Formula; Space group; Case; lab value; Theory; Remark; Result
Si4GeC3; P-43m; -2% biaxial strain in the (110) plane; -; PBE; -; cell volume per atom 13 Å3/atom
Rb2PtS2; Immm; -; volume = 26.33 Å³/atom (diffraction); PET-OMAD-S (machine-learned potential); -; cell volume per atom 26 Å3/atom
Ba2RuNbO6; P4/mmm; -; -; LDA; doubtful; spin polarisation near the Fermi level -16.40 %
ordered TiSi0.5Ge0.5; C2/m; (001) biaxial strain, ε = -1%; -; PBEsol; -; "density of states within about 0.2 eV of the Fermi energy 0.588 states/eV per atom; energy relative to the unstrained structure 2.815 meV per atom; average in-plane normal stress (+ tensile, − compressive) -2.538 GPa"
ordered Sn0.25Si0.75; P3m1; uniaxial strain ∥ [1-100]: +1.2%; -; PET-MAD-S 1.6 (machine-learned potential); -; "energy relative to the unstrained structure 1.060 meV per atom; uniaxial stress (tension positive) 1.238 GPa"
NdNiPdAl3; P63/mmc; (0001) biaxial strain, ε = -0.5%; -; SevenNet-0 (machine-learned potential); -; cell volume per atom 17 Å3/atom
Sb2Se; I41/amd; -; -; PET-OMAD-S (machine-learned potential); -; lowest zone-centre optic mode frequency (negative when imaginary) 36.46 1/cm
γ′-Ni3Al; Pm-3m; at 12 GPa; Ni3Al (L12, Pm-3m) at ambient pressure: saturation moment per atom = 0.0575 μB; LDA; doubtful: the smearing may have much effect on the result; net magnetization 0.0 μB per atom
TiReTe4; P-6m2; at 4 GPa; -; LDA; -; density of states within about 0.2 eV of the Fermi energy 0.837 states/eV per atom
Al4PAs2Sb; P3m1; -; -; PBEsol; -; CBM effective mass 0.21 mₑ
ordered Cd0.5Hg0.5Te; P3m1; -; -; PW91; -; "arithmetic mean of the Voigt and Reuss shear moduli 13.52 GPa; isotropic Young's modulus in the Voigt–Reuss–Hill (VRH) scheme 36.34 GPa; single-crystal elastic constant C11 60.11 GPa; single-crystal elastic constant C12 32.92 GPa; single-crystal elastic constant C13 25.33 GPa"
BaPbTi2O6; R3m; -; -; r²SCAN; -; cell volume per atom 13 Å3/atom